Simulation summary

## Ag2Fe2B2O7 [Cc, #9]
PBE+U results
largest atomic spin magnetic moment: 4.220 Bohr magnetons

## MoVS4 [P-6m2, #187]
DFT-LDA results
D(E) averaged from about 0.2 eV below to about 0.2 eV above EF: 0.493 states/eV per atom
spin polarization near the Fermi level: -13.28 %
largest atomic spin magnetic moment: 0.252 Bohr magnetons

## RuCuAl4 [P4/nmm, #129], -1% (001) biaxial strain
PET-OMat-S (machine-learned potential) results
elastic strain energy: 1.204 meV/atom
⟨σ∥⟩ (tension positive): -1.148 GPa

## B1 yttrium(III) nitride
hybrid DFT (HSE06) results
calculated minimum direct energy gap: 1.597 eV
expt.: smallest direct gap = 1.45 eV (powder, optical absorption edge)

## WC-type vanadium(III) nitride [P-6m2, #187]
DFT (PBE) results
ΔHf: -1.19 eV/atom
expt.: VN (Fm-3m): formation enthalpy = -217.1 kJ/mol (298.15 K)

## HfZr2TaSe8 [P2/m, #10]
PBE+D3(BJ) results
shortest Se–X distance (X in the first shell): 2.613 Å
distance from selenium to the furthest atom in its first coordination sphere: 2.677 Å

## Ru3Ir [Pmm2, #25], under biaxial strain of +1.5% in the (010) plane, other dimensions fixed
DFT (r2SCAN) results
average nearest-neighbor distance: 2.669 Å
shortest Ir–X distance (X in the first shell): 2.675 Å
distance from iridium to the furthest atom in its first coordination sphere: 2.760 Å

## InGaAl2Sb4 [Cm]
SCAN results
harmonic average of the effective mass of holes over crystal directions: 0.105 m₀

## rhombohedral Sb [R-3m], -3% biaxial strain in the (10-10) plane
vdW-DF-C09 results
remark: doubtful: this method may have relaxed the cell to another structure than the given one
average volume per atom: 30.5 Å³ per atom
expt.: unstrained Sb (R-3m): volume = 29.96 Å³/atom (4 K, diffraction)

## TaVSi2 [R-3m, #166]
MACE-MPA-0 (machine-learned potential) results
stiffness matrix element C44: 134.1 GPa
Poisson's ratio νH in the Hill approximation: 0.274
longitudinal sound velocity vl (polycrystalline): 5.120 km s⁻¹
transverse sound velocity vt of the polycrystalline aggregate: 2.857 km s⁻¹
ΘD (elastic): 383.4 K

## MgZnGa4O8 [F-43m, #216]
PBE0@PBE results
calculated electronic band gap: 5.36 eV
expt.: MgZnGa4O8 (alloy, Fd-3m): band gap = 4.75 eV (optical absorption)

## SnSiO4 [P-6m2, #187]
rigid-ion Morse (force field) results
remark: without LO-TO splitting
highest optical phonon frequency at Γ: 1046 1/cm

## cadmium dibromide (CdBr2), 2D sheet, +1.5% in-plane biaxial strain
PET-OMat-S (machine-learned potential) results
softest optical mode frequency at q = 0 (negative if unstable): 68.31 1/cm

## SnZnSeTe [Pm, #6]
rVV10 results
D(E) averaged from about 0.2 eV below to about 0.2 eV above EF: 0.136 states/eV per atom

## Sn3S2Se [Immm, #71]
DFT (PBEsol) results
ΔHf: -0.46 eV/atom

## Cd4GeSiO8 [I-4, #82]
DFT (r2SCAN) results
average electron effective mass: 0.28 m₀